Simulation summary

compound  space group  case  method  remark  result  experiment
In3GaTeSe3  P3m1, #156  +2.4% equibiaxial strain in (0001)  PET-OMat-S+D3(BJ) (machine-learned potential)  -  average volume per atom 30.3 A^3/atom  -
TiPt3Si3Ge  Pm, #6  under uniaxial strain of -1% in the [010] direction  DFT-PBEsol  -  mean density of states in a window of roughly ±0.2 eV centred on EF 0.557 states/eV per atom; elastic strain energy 0.552 meV atom⁻¹; uniaxial stress (+ tensile, − compressive) -1.060 GPa  -
MnCoNi6  Pmm2  -  MACE-MPA-0 (machine-learned potential)  -  heat of formation -0.04 eV/atom  -
CdZrNi2In  Cmmm, #65  under uniaxial strain of -0.5% in the [001] direction  DFT-PBEsol  -  average volume per atom 16.6 A^3/atom  -
HfTa2Nb2N5  I4/mmm, #139  0% unlike-species pairs, I4mm ordering  DFT-PBEsol  -  mean density of states in a window of roughly ±0.4 eV centred on EF 0.356 states/eV per atom  -
face-centered cubic ruthenium  -  -  RPBE  -  average volume per atom 14.0 A^3/atom  Ru (P63/mmc): volume = 13.55 Å³/atom (diffraction)
AlCu2InO4  P-3m1  -2.4% biaxial strain in the (0001) plane, other dimensions held  DFT-HSE06  -  computed Eg 2.20 eV  -
Sn2BiNbO6  Amm2, #38  -  DFT-r2SCAN  -  computed lowest direct bandgap 2.819 eV  -
cubic indium germanate  -  +3.6% (001) biaxial strain, out-of-plane dimension fixed  DFT-r2SCAN  doubtful  hole effective mass (harmonic mean over directions) 1.774 m_e; elastic strain energy 40.79 meV atom⁻¹  -
SnGe2Se3  Cm, #8  -  HSE06@PBE  -  computed lowest direct bandgap 0.476 eV  -
delafossite copper indium oxide  R-3m, #166  +1% equibiaxial strain in (10-10)  PBE+D3(BJ)  -  average volume per atom 14.0 A^3/atom  unstrained CuInO2 (R-3m): volume = 13.60 Å³/atom (diffraction)
RuNiAl2  P4/mmm, #123  sheared by +3% between the [100] and [001] axes  DFT-PBEsol  -  lowest optical phonon frequency at Γ (imaginary shown as negative) 165.1 cm⁻¹  -
Zr3Si3P8  P-6  -  r2SCAN+SOC  -  mean density of states in a window of roughly ±0.4 eV centred on EF 0.288 states/eV per atom  -
wurtzite aluminum arsenide  -  -  DFT-PBE  -  VRH shear modulus G 39.28 GPa; Young's modulus E in the Hill approximation 98.51 GPa; single-crystal elastic constant C11 124.4 GPa; single-crystal elastic constant C12 44.19 GPa; single-crystal elastic constant C13 30.41 GPa  AlAs (F-43m): shear modulus = 44 GPa, Young's modulus = 116 GPa
chalcopyrite BeGeP2  -  under uniaxial strain of +3% in the [001] direction  GW (G0W0 from PBE)  -  computed lowest direct bandgap 1.941 eV  -
NaI  Pm-3m  -  DFT-PBEsol  -  computed Eg 2.19 eV  NaI (phase not stated): band gap = 5.9 eV (single crystal, direct)